Simulation summary

DFT (LDA) gives GaAlB3N2P3 [#8] a density of 3.532 g/cm³, a mean distance to the nearest neighbour of 1.767 Å, a lattice constant a of 19.28 Å, a lattice constant b of 3.015 Å, a lattice constant c of 4.135 Å and a β of the conventional cell of 102.0 °.
DFT-PBE predicts that the (100) facet of RuMoRbAs2 [#119] (5.8 Å film) has a surface energy of 1.11 J/m².
DFT (LDA) gives the (010) facet of NiCoB2 [#38] (7.3 Å film) a work function of 5.17 eV.
DFT (LDA) predicts that sulvanite Cu3VS4 [P-43m] has a theoretical band gap of 1.04 eV. Experiment gives Cu3VS4 (P-43m) a band gap of 1.55 eV (powder, optical spectroscopy).
SCAN predicts that vacancy-ordered double perovskite rubidium hexabromotellurate [#225] has a volume of 35.1 Å³ per atom.
PBE+D3(BJ) gives a Bi-for-Sn substitution in t-barium tetrafluorostannate (1 in 4) (remark: doubtful) a net spin moment of the cell of 0.333 μB and a largest spin moment on one atom of 0.072 μB.
DFT-r2SCAN gives the (110) facet of Zn2NiPt [#47] (6.4 Å film) (remark: doubtful: it includes the strain energy of another functional's geometry) a surface energy of 1.53 J/m².
DFT-PBE gives the (110) surface of Na2S [Fm-3m] (6.8 Å film) an electron affinity of 2.40 eV.